| Crystal | Symmetry | System | Functional | Remark | Result | lab value |
|---|---|---|---|---|---|---|
| SbBSe | R-3m | - | DFT (LDA) | doubtful: it includes the strain energy of another functional's geometry | energy of formation 0.5 eV per atom | - |
| BaCu2Se2 | Pnma | -1.2% biaxial strain in the (001) plane | hybrid DFT (HSE06) | - | calculated smallest direct gap 1.729 eV | unstrained BaCu2Se2 (Pnma): band gap = 1.63 eV (diffuse reflectance) |
| Fe13Ga3 | Amm2 | pressure: 10 GPa | PBEsol+DMFT | - | largest lasting moment of a d shell in the paramagnet 2.199 μB; largest instantaneous moment of a d shell 2.527 μB | - |
| NaS | Cmce | +0.75% [100]/[010] shear strain | vdW-DF-cx | - | mean electron mass 0.63 electron masses | - |
| GeSc2S4 | Cccm | - | DFT (LDA) | - | hole mass (harmonic mean over directions) 1.128 m_e | - |
| P | R-3m | - | HSE06+BSE | - | binding energy of the lowest direct exciton 0.717 eV; energy of the lowest bright exciton 3.599 eV; refractive index at 589 nm with excitons 2.399 | P (Cmce): exciton binding = 0.0097 eV (at 12 K, by infrared magneto-reflection, on a single crystal); P (white (yellow), I-43m): refractive index = 2.144 |
| Sc4AuNi2Zn | R-3m | - | DFT (r2SCAN) | - | energy of formation -0.5 eV per atom | - |
| MgYPd | Pnma | - | PET-OMat-S (machine-learned potential) | - | elastic Debye temperature 207.3 K | - |
| La4CoBi2 | Cmmm | - | DFT (LDA) | doubtful: it includes the strain energy of another functional's geometry | energy of formation -0.6 eV per atom | - |
| C4H6I2N2Zn | Cmcm | - | RS-DDH | - | calculated band gap 6.7 eV | - |
| ordered Zn0.4Hg0.6Te | I-4m2 | - | DFT (r2SCAN) | - | calculated smallest direct gap 0.238 eV | - |
| MoF6 | R-3 | keeping the ReF6 lattice | HSE06+D3(BJ) | - | calculated smallest direct gap 6.223 eV | - |
| Cs3KRb2O6 | Imm2 | - | SevenNet-l3i5 (machine-learned potential) | - | lowest optical phonon at the zone centre (negative if imaginary) 33.74 cm⁻¹ | - |
| SiSe2 | P-3m1 | - | PBEsol+D3(BJ) | - | hole mass (harmonic mean over directions) 0.357 m_e | - |
| HfPtSe4 | P1 | - | r2SCAN+D3(BJ) | doubtful | mean electron mass 0.71 electron masses | - |
| BaSrMnZn2As2O2 | I4mm | -0.5% biaxial strain in the (001) plane | MACE-MPA-0 (machine-learned potential) | - | energy relative to the unstrained cell 0.417 meV/atom; mean in-plane stress, positive in tension -0.716 GPa | - |
| Ti3Ru2Ir | I4/mmm | -1.2% (001) biaxial strain | CHGNet 0.3.0 (machine-learned potential) | - | energy relative to the unstrained cell 1.038 meV/atom; mean in-plane stress, positive in tension -0.967 GPa | - |
| In6PSb5 | Pmmm | - | DFT (r2SCAN) | - | density of states within about 0.4 eV of the Fermi level 0.507 states/eV per atom | - |
| C7H7BrN2S | P-1 | - | rVV10 | - | calculated smallest direct gap 3.045 eV | - |
| Ni3O | P6_322 | - | DFT-PBEsol | - | volume 10 Å³ per atom | - |
| C10H22Cl4Se2Sn | C2/c | pressure: 1 GPa | HSE06+D3 | - | calculated smallest direct gap 3.998 eV | - |
| InAl7N2Sb6 | Pmm2 | - | DFT-PBEsol | - | density of states within about 0.4 eV of the Fermi level 0.290 states/eV per atom | - |
| Cs2Na2NiPdSe4 | Pmm2 | - | DFT-PBEsol | - | volume 27 Å³ per atom | - |
| MnZn4Sn | R3m | - | DFT-PBEsol | - | volume 16 Å³ per atom | - |
| BeCd3SeTe3 | Amm2 | keeping the BeZn3SeTe3 lattice | DFT-PBEsol | - | mean distance to the nearest neighbour 2.424 Å; mean distance from the Cd site to its 4 nearest neighbours 2.612 Å | - |
| In2Ga3Al2P7 | R3m | +1.5% uniaxial strain along [1-100], other dimensions held | DFT (r2SCAN) | - | calculated smallest direct gap 1.379 eV | - |
| Cs2NaIrCl6 | Fm-3m | on the lattice of Cs2AgIrCl6 | hybrid DFT (HSE06) | - | calculated band gap 3.1 eV | - |
| TaAg | Pm-3m | keeping the TaRu lattice | SCAN | - | reflectance at 589 nm 57.79 %; refractive index at 589 nm 2.505; extinction coefficient at 589 nm 3.384; refractive index at 193 nm 2.636; extinction coefficient at 193 nm 2.084 | - |
| MgAgInTe3 | Cm | on the lattice of MgAgGaTe3 | GW (G0W0 from r2SCAN) | - | calculated band gap 1.5 eV | - |
| Tl2CdSiS4 | I-42m | on the lattice of Tl2CdGeS4 | GLLB-SC | - | hole mass (harmonic mean over directions) 0.942 m_e | - |
| Hf2FeSi | Cmcm | - | hybrid DFT (HSE06) | doubtful: it includes the strain energy of another functional's geometry | energy of formation -0.4 eV per atom | - |
| MgHg3S2Se2 | R3m | -1% (0001) biaxial strain | DFT-PBEsol | - | volume 26 Å³ per atom | - |